Task: estimate the r2SCAN result for L21 InZrAu2.
Answer: volume 19.4 Å³ per atom
When it is measured, the volume is 19.05 Å³/atom (diffraction).

Task: estimate the r2SCAN+rVV10 result for Ga2Zn3CdAg2S8 [P-4, #81].
Answer: volume 20.9 Å³ per atom